[G0W0 with spin-orbit coupling] BaCa2(AsO4)2 (R-3m): calculated band gap = 7.00 eV
[HSE06+D3] In2Te (P-3m1): calculated band gap = 0.00 eV
[r2SCAN] TiCo5 (Cmmm): calculated band gap = 0.00 eV
[r2SCAN] LaYMn4Si4 (P4/mmm): calculated band gap = 0.00 eV
[r2SCAN] Pb3Mg6K2 (P-62m, hexagonal): calculated band gap = 0.00 eV
[DD-RSH-CAM with spin-orbit coupling] wurtzite-stannite ZnCu2SiSe4: calculated band gap = 2.20 eV; vs lab value: band gap = 2.35 eV (roughly, a direct gap, at room temperature, by electrolyte electroreflectance, on a single crystal)
[an optimally tuned hybrid with spin-orbit coupling] Mg2CaAs2 (P-3m1, trigonal): calculated band gap = 2.13 eV
[DD-r2SCANH with spin-orbit coupling] Cu2Al2SeS3 (C2): calculated band gap = 3.20 eV
[r2SCANh] β-LuBO3: calculated band gap = 6.72 eV
[r2SCANh] BaSc2Se4O12 (P-1, triclinic): calculated band gap = 5.42 eV
[HSE06] Gd2EuTe4 (Pnma, orthorhombic): calculated band gap = 1.37 eV
[DD-RSH-CAM] Sc3BO6 (Cmc21, orthorhombic): calculated band gap = 7.11 eV
[HSE06] InGeTe3 (P-31m): calculated band gap = 1.11 eV
[HSE06] NbTaO4 (C2/m, monoclinic): calculated band gap = 0.92 eV
[an optimally tuned hybrid with spin-orbit coupling] SnLa3S6 (Cm, monoclinic): calculated band gap = 1.40 eV
[HSE06] BiCaLi (Pnma, orthorhombic): calculated band gap = 1.08 eV
[r2SCANh] TiNd2O5 (Pnma, orthorhombic) (remark: 4f levels left out): calculated band gap = 4.86 eV
[r2SCANh] LiRhS2 (P-3m1): calculated band gap = 1.78 eV
[HSE06] wurtz-stannite GaCd2AgS4: calculated band gap = 2.22 eV; vs lab value: band gap = 2.28 eV (single crystal, 297 K, optical absorption edge)
[r2SCANh] ZrCuSiAs-type LaZnAsO (P4/nmm): calculated band gap = 1.41 eV; vs lab value: band gap = 1.5 eV (tetragonal ZrCuSiAs-type, quoted from earlier work)
[HSE06] SrHfP2 (R-3m): calculated band gap = 0.00 eV
[HSE06] GeSe (Cmcm, orthorhombic): calculated band gap = 0.79 eV; vs lab value: GeSe (orthorhombic distorted rocksalt, Pnma): band gap = 1.1 eV
[HSE06] SbS2 (C2/m): calculated band gap = 1.72 eV
[HSE06] TbMoO4F (P21/c) (remark: 4f levels left out): calculated band gap = 5.44 eV